Simulation summary

Formula; Space group; System; Functional; Atomic volume [Å³/atom]; measured
Mo5NbTi2; P42/mmc, #131; -; GGA-PBEsol; 15; -
Al4Pt3Ru; P4/mmm, #123; -; GGA-PBEsol; 14; -
Ba3Ta2CrO9; P-3m1; +1% uniaxial strain along [0001]; MACE-MPA-0 (machine-learned potential); 14; -
Zn4Hg3Te7; Cm, #8; -; HSE; 32; -
C3H20N4O10; Fmm2; at 4 GPa; r²SCAN+D3(BJ)-ATM; 7; C3H20N4O10 (Fmm2) at ambient pressure: volume = 8.10 Å³/atom (diffraction)
SnGe11Si2; R3m, #160; -; r²SCAN; 23; -
RuCo3Mo3; R3m, #160; under 8 GPa; GGA-PBEsol; 13; -
LiPO2; P21/m, #11; -; MACE-MPA-0+D3(BJ) (machine-learned potential); 12; -
C6H3Cl3; C2/c; at 3 GPa; r²SCAN+D3(BJ); 12; -
Ga3Al3Hg2Fe; P-62m, #189; -; GGA-PBEsol; 17; -
CdPb4S2Se3; R-3m, #166; -; AM05+U; 26; -
C14H14B2N2O12Pt; P-1, #2; under 4.5 GPa; r²SCAN+D3(BJ); 8; C14H14B2N2O12Pt (P-1) at ambient pressure: volume = 9.90 Å³/atom (173 K, diffraction)
Ni6CoFe; Cmcm, #63; -; r²SCAN; 11; -
Pb3SnSeSTe2; Pm; Pm order with 40% unlike pairs; r²SCAN; 31; -
B-Ta2O5; -; biaxial ε_∥ = +1%, (001) plane; GGA-PBEsol; 12; unstrained Ta2O5 (Pmmm): volume = 12.73 Å³/atom (diffraction)
C4H12Si; Pnma, #62; under 2 GPa; r²SCAN+D3(BJ); 8; -
AlPt2Ca2; Immm, #71; +0.75% strain applied along the [001] axis; PET-OMat-S (machine-learned potential); 22; -
Pb5STe4; R-3m, #166; biaxial ε_∥ = +1.5%, (11-20) plane; GFN1-xTB (tight binding); 29; -
C18H12Br4; P-1; at 6 GPa; r²SCAN+D3(BJ); 10; -
Mo3NbCN3; P3m1, #156; biaxial ε_∥ = +1.6%, (0001) plane; r²SCAN; 11; -
Hf3Si3N8; R3, #146; biaxial ε_∥ = +1.5%, (0001) plane; PET-OMAD-S (machine-learned potential); 12; -
CdCrRh4Ga2; P4/mmm; -; HISS; 14; -
PtCo3Ni; R3m; -0.75% uniaxial strain along [010]; EAM (force field); 12; -
KRbCs4As2; P-6m2, #187; -; PET-MAD-S 1.6 (machine-learned potential); 45; -